First-principles data

CuAl₂ in Cmcm by PW91 => DOS near E_F (about ±0.2 eV) 0.340 states/eV per atom
WRuN in P4/nmm by GGA-PBE => theoretical band gap E_g 0.0 eV
rock salt NaF by GGA-PBE => bulk elastic modulus 46 GPa [expt.: bulk modulus = 46.5 GPa (rocksalt, 293 K)]
NbC in P6̄m2, on the lattice of WC by GGA-PBEsol => electrical resistivity at 300 K 30 micro-ohm cm [expt.: unstrained NbC (Fm-3m): resistivity = 35 μΩ cm (295 K, handbook value)]